Computed values

| Compound | Symmetry | Case | expt. | Method | Result |
|---|---|---|---|---|---|
| LiB2C2 | Pbcn | - | - | r2SCAN | formation energy from the elements -0.1 eV/atom |
| CsMgAs | P4/nmm | - | - | PBE | theoretical bandgap 1.1 eV |
| lithium silver chromium sulfide LiAgCr2S4 | Cm | - | - | r2SCAN | formation energy from the elements -1.0 eV/atom |
| LiAlSi2O6 | Aea2 | - | LiAlSi2O6 (spodumene, C2/c): density = 3.188 g/cm³ (298 K, X-ray) | r2SCAN | ρ_calc 2.47 g/cc; crystal binding energy relative to isolated atoms 6.17 eV/atom |
| lead scandium protactinium oxide Pb2ScPaO6 | R3 | - | - | r2SCAN | ρ_calc 8.64 g/cc; energy above the convex hull of competing phases 65 meV per atom; crystal binding energy relative to isolated atoms 6.08 eV/atom |
| Ag2Ta4O11 | R32 | - | Ag2Ta4O11 (R-3c): band gap = 3.9 eV (powder) | r2SCAN | theoretical Eg^dir 2.83 eV |
| thallium lanthanum sulfide TlLaS2 | R-3m | - | - | r²SCAN+rVV10 | theoretical Eg^dir 2.78 eV |
| As2F8 | P1 | - | - | r²SCAN+D4 | theoretical bandgap 5.4 eV |
| potassium copper telluride KCu3Te2 | R-3m | spin-unpolarized | - | HSE06+D3 | theoretical bandgap 1.2 eV |
| NaHF2 (sodium hydrogen fluoride) | P63/mmc | - | - | HSE06 | theoretical Eg^dir 7.96 eV |
| LiCuP2N4 | I-4 | - | - | diffusion Monte Carlo on cohesion (with LDA's fixed nodes) | atomisation energy per atom calculated with diffusion QMC 4.45 eV/atom |
| RbCuO | Cmcm | - | - | HSE06 | net magnetization 0.0 μB per atom |